Within DFT (r2SCAN), tetragonal Mn6In2N (P4/mmm) is found to have an enthalpy of formation of -0.17 eV per atom.
monoclinic SrPb2SnTe3S (Pm) was studied in DFT (LDA) (remark: doubtful), where its mh* (harmonic average over directions) equals 0.168 m_0.
Within DFT (r2SCAN), monoclinic In2Si2O7 (C2/m) is found to have a volume per atom of 12.0 Å³/atom. As measured, In2Si2O7 (C2/m) has a volume of 11.89 Å³/atom (300 K, diffraction).
Within DFT (r2SCAN), monoclinic PbCd4S3Se2 (C2/m) is found to have a cell parameter a of 13.26 Å, a lattice parameter b of 3.985 Å, a cell parameter along the c axis of 9.808 Å, a density of 6.695 g/cm³, a mean nearest-neighbour distance of 2.754 Å and a conventional-cell β of 119.3 degrees.
C3H9ClSn (P21/m) was studied in r2SCAN+D3(BJ), where its effective mass of electrons equals 0.58 m_0.
Within hybrid DFT (HSE06), 3R-YCuO2 is found to have a bulk modulus of 125 GPa.
Within DFT-PBEsol, orthorhombic LaAs2 (Cmmm) is found to have an enthalpy of formation of -1.04 eV per atom.
Within DFT (LDA), trigonal PdNi2 (P-3m1) (+1.5% biaxial strain in the (0001) plane) is found to have a N(E) within ~0.2 eV of EF of 1.744 states/eV per atom, an average Fermi velocity of 2.458 10⁵ m/s, a DOS spin polarization near EF of -75.69 %, a largest atomic spin magnetic moment of 0.731 μ_B, a magnetocrystalline anisotropy energy (positive for an easy axis) of 0.126 meV per atom and a uniaxial magnetocrystalline anisotropy constant Ku (positive for easy axis) of 1.647 MJ/m³.
tetragonal RbMgP (P4/nmm) was studied in DFT-PBEsol, where its enthalpy of formation equals -0.64 eV per atom.
tetragonal CaGa2Sb (P4/mmm) was studied in DFT-PBEsol, where its enthalpy of formation equals -0.42 eV per atom.
Within DFT-PBEsol, monoclinic Co3Ni2Cu2 (C2/m) is found to have a net magnetization of 0.84 Bohr magnetons per atom.
Within DFT-PBEsol, monoclinic Cr3Rh7 (C2/m) (remark: not the ground state) is found to have a N(E) within ~0.2 eV of EF of 1.034 states/eV per atom, a DOS spin polarization near EF of 27.15 % and a largest atomic spin magnetic moment of 1.849 μ_B.
Within PBEsol+DMFT, antiperovskite Mn4N (Pm-3m) is found to have a largest local d moment surviving at long times in the paramagnet of 3.862 μ_B and a highest instantaneous on-site magnetic moment of the d electrons of 3.953 μ_B.
Within SevenNet-0 (machine-learned potential), monoclinic NbTiPt2S8 (C2/m) (remark: doubtful: it includes the strain energy of another functional's geometry) is found to have an enthalpy of formation of -0.72 eV per atom.
Within LDA+U, gamma-CuBr (F-43m) is found to have a volume per atom of 21.6 Å³/atom. Experimentally, CuBr (F-43m) has a volume of 23.03 Å³/atom (diffraction).
Within DFT (LDA), Ru2Co5Ni (I4/mmm) is found to have a minimum optical phonon frequency ω_min at the Γ point (imaginary modes negative) of 105.1 cm⁻¹.